CaCuOS (space group Cmcm) by MACE-MPA-0 (machine-learned potential) (remark: doubtful: it relaxed to a cell whose proportions differ from the given one's by over 8%) → V/N 16 Å3/atom
orthorhombic dicalcium silicide (space group Pnma), [100], [010] shear strain component = +5.4% by DFT-PBEsol (remark: without LO-TO splitting) → maximum zone-center phonon frequency (no LO-TO splitting) 266 1/cm
TiMoIr3Co3 (space group P-4m2), +2% biaxial strain in the (001) plane, other dimensions held by PW91 → density of states within about 0.2 eV of the Fermi energy 0.712 states/eV per atom
SnSiGe₂ (space group R3m) by DFT (LDA) → E_f 0.1 eV/atom
Al₅Ta (space group R3̄c), uniaxial [0001] strain of +0.75% by DFT-PBE → density of states within about 0.4 eV of the Fermi energy 0.282 states/eV per atom, σ (uniaxial, tension positive) 1.716 GPa
AlGaN₂ (space group P3m1), P3m1 ordered phase, 17% dissimilar pairs by PBE+D3 → V/N 11 Å3/atom
SiSn (space group R3m) by DFT-PBEsol → density of states within about 0.2 eV of the Fermi energy 0.135 states/eV per atom
AgRu (space group Cmmm), at a pressure of 3 GPa by AM05 → density of states within about 0.2 eV of the Fermi energy 1.435 states/eV per atom, average electron speed at the Fermi level 3.479 10⁵ m/s, highest spin magnetic moment among all atomic sites 0.000 μ_B
CoRh (space group P6̄m2) by DFT-PBEsol → bulk modulus K 244 GPa
Sn₃VS₆Se₂ (space group P2/m), +1.6% equibiaxial strain in (001) by DFT (LDA) → net magnetic moment μ 0.1 μB/atom
AlBAs₂ (space group P6̄m2) by DFT-PBEsol (remark: doubtful) → density of states within about 0.2 eV of the Fermi energy 0.055 states/eV per atom
Zn₅MgO₆ (space group C222) by DFT-PBEsol → effective mass of electrons 0.18 m₀
Zr₃HfO₈ (space group Immm) by PBE0@PBE → calculated energy gap 6.3 eV
Ga3AlPAs3 (space group Cm), +2.4% biaxial strain in the (010) plane, other dimensions held by DFT-r2SCAN → effective mass of electrons 0.08 m₀
W₂Se₃Te (space group P6̄m2), P3m1 ordered phase, 15% dissimilar pairs by DFT-HSE06 → calculated energy gap 0.9 eV
PbSnCdCl₆ (space group P312) by DFT-r2SCAN → V/N 29 Å3/atom
Zn2SSe (space group P3m1), +2% biaxial strain in the (0001) plane by DFT (LDA) → calculated energy gap 1.6 eV
LiC (space group Immm), -1.5% equibiaxial strain in (100) by PBE0@PBE → calculated energy gap 5.4 eV
RuHfSr₂O₆ (space group C2/m) by SevenNet-l3i5 (machine-learned potential) → E_f -2.6 eV/atom
lutetium niobate (space group P2/c) by DFT-r2SCAN → shortest center-to-vertex distance in the O coordination polyhedron 1.859 Å, d_max from O to its first coordination shell 1.957 Å
PbLi₂NAs (space group P4/mmm), +0.5% equibiaxial strain in (001) by optB88-vdW → calculated energy gap 0.0 eV
NiFeMn₂ (space group P4mm), uniaxial [100] strain of +1.5% by DFT-PBEsol (remark: doubtful) → density of states within about 0.2 eV of the Fermi energy 1.133 states/eV per atom, average electron speed at the Fermi level 2.955 10⁵ m/s, near-EF spin polarization 19.58 %, highest spin magnetic moment among all atomic sites 1.799 μ_B, energy relative to the unstrained structure 2.589 meV per atom, σ (uniaxial, tension positive) 5.168 GPa
GeBiSbTe₄ (space group R3m) by rev-vdW-DF2 → V/N 32 Å3/atom
Au₂RbK (space group Fm3̄m), -2.4% equibiaxial strain in (001) by DFT-PBE → calculated energy gap 0.0 eV
PZT 50/50 (space group P4mm), -1.5% equibiaxial strain in (001) by DFT-PBEsol → V/N 13 Å3/atom
rock-salt silicon carbide by DFT-PBEsol → V/N 8 Å3/atom [experiment: SiC (R3m): volume = 10.33 Å³/atom (diffraction)]
TiSSe, two-dimensional (2D) nanosheet by GFN1-xTB (tight binding) (remark: doubtful: so small a gap may close between the k-points) → calculated energy gap 0.1 eV
Ga4P3As (space group Cm) by DFT-PBEsol → calculated min. direct gap 1.317 eV
AlGa₃P₄ (space group Amm2) by DFT-PBEsol → V/N 20 Å3/atom
MgZn4CuO6 (space group P3m1) by MACE-MPA-0 (machine-learned potential) → V/N 12 Å3/atom
zinc-blende indium bismuthide by DFT-PBEsol → E_f 0.1 eV/atom
GaIn₆P₂As₅ (space group R3m) by DFT-PBEsol → calculated energy gap 0.0 eV